Crystal & Space group & Case & Functional & Remark & Result & lab value \\
\hline
AgTlSe & Pnma & - & PET-MAD-S 1.6 (machine-learned potential) & - & average volume per atom 25.0 Å³ per atom & volume 25.11 Å³/atom (diffraction) \\
NbMoS4 & C2/m & - & DFT (LDA) & doubtful: it includes the strain energy of another functional's geometry & enthalpy of formation -1.13 eV per atom & - \\
Mn-Zn-Al compound Mn$_2$ZnAl & P4/mmm & (110) face, 7.7 Å thin film & revPBE & doubtful: it includes the strain energy of another functional's geometry & surface energy σ 1.85 J m⁻² & - \\
bcc Cr & - & (111) face, 7.3 Å thin film & DFT-r2SCAN & - & average distance from each atom to its closest neighbor 2.282 angstrom; separation of the film's two opposite outermost atomic planes 6.037 angstrom; minimum distance between any two atoms 2.165 angstrom & - \\
hafnium vanadium boride HfVB$_4$ & Immm & - & DFT-PBE & - & mass per unit volume 8.350 g/cm3; average distance from each atom to its closest neighbor 1.982 angstrom; a-axis lattice constant 3.084 angstrom; b-axis lattice constant 5.314 angstrom; lattice constant c 6.618 angstrom; mean Hf–neighbor distance (12 nearest neighbors) 2.431 angstrom & - \\
lithium niobium bismuth oxide Li$_2$NbBiO$_6$ & R3 & Hf$_\text{Nb}$, 1-in-4 replacement & DFT-PBEsol & - & net spin magnetisation per cell 0.994 μ_B; largest atomic spin magnetic moment 0.099 μ_B & - \\
delta-MoN & P6$_3$mc & He$_\text{i}$ (q = 0), 32-atom simulation cell & DFT-r2SCAN & - & maximum host-atom displacement Δr$_{max}$ 0.131 angstrom & - \\
Al$_6$PSb$_3$As$_2$ & Pm & - & DFT-PBEsol & - & direction-averaged hole mass m$_h$ (harmonic mean) 0.205 mₑ; alloy formation enthalpy from the Pm parent compounds Al$_6$PAs$_5$ and Al$_6$PSb$_5$ 24.37 meV per atom & - \\
BaZnAsF & P4/nmm & v$_\text{Zn}$ (q = 0), 32-atom simulation cell & DFT-PBE & doubtful: the moment doesn't fit the electron count, so bands are partly filled on this k-mesh & computed largest gap near E$_F$ 0.746 eV; computed energy of the lowest unoccupied state relative to the highest occupied state 0.000 eV & - \\
Cu & - & (001)-cut slab, ca. 7 Å thick, outermost copper exchanged for tin & r²SCAN+D3(BJ) & - & mean density of states in a window of roughly ±0.2 eV centred on E$_F$ 0.276 states/eV per atom & - \\
SnSi2Ge3 & I-4m2 & - & DFT-PBE & - & computed minimum direct energy gap 0.307 eV & - \\
gallium aluminum antimonide Ga$_3$Al$_2$Sb$_5$ & Imm2 & - & HSE06@PBE & - & computed E$_g$ 1.07 eV & Al0.4Ga0.6Sb (alloy, F-43m): band gap 1.16 eV (300 K, cast ingot, p-type 8.6e17 to 2.8e18 cm-3, optical) \\